formula  symmetry  system  theory  remark  volume [Å³ per atom]  lab value
AlCo2Cu5  C2/m  -  PET-OMat-S (machine-learned potential)  -  11.7  -
ordered Sn0.5Si6.5Pb  P-42m  ε_biax = +1.2% in the (001) plane  GFN1-xTB (tight binding)  -  24.9  -
Ge2O8SiSn  Pmmm  -  PBEsol  -  9.8  -
Sn3Y  Cmcm  under an applied pressure of 2 GPa  MS-B86bl  -  25.7  -
HgNb3Ta2  Cmmm  -  MACE-MPA-0 (machine-learned potential)  -  18.6  -
TiTaIrNi5  Pmm2  -1.5% biaxial strain in the (010) plane  HSE06  -  12.0  -
Pd7Al3  C2/m  -1.6% biaxial strain in the (010) plane  SevenNet-l3i5 (machine-learned potential)  -  14.7  -
Co3Ni  Pmmn  -  EAM (force field)  -  11.1  -
La2O4Pb  Fd-3m  -  HSE06  -  19.6  -
Cu3Li  Pm-3m  -  optB86b-vdW  -  11.8  -
CuFe7  Fm-3m  -  PBEsol  doubtful  10.5  -
Pb4Se5Sn  R-3m  under an applied pressure of 3 GPa  GFN1-xTB (tight binding)  -  24.5  -
Y2TaN3O  Immm  at 5 GPa  r²SCAN+D3(BJ)  -  13.1  -
Ag2CuSbSe4  Amm2  -  PBEsol  -  23.2  -
beta-quartz silica  -  -2.4% [0001] uniaxial strain  Vashishta (force field)  -  13.2  unstrained SiO2 (P6222): volume 13.23 Å³/atom (diffraction)
Al2MgY3  P4/mmm  -  r²SCAN  -  24.7  -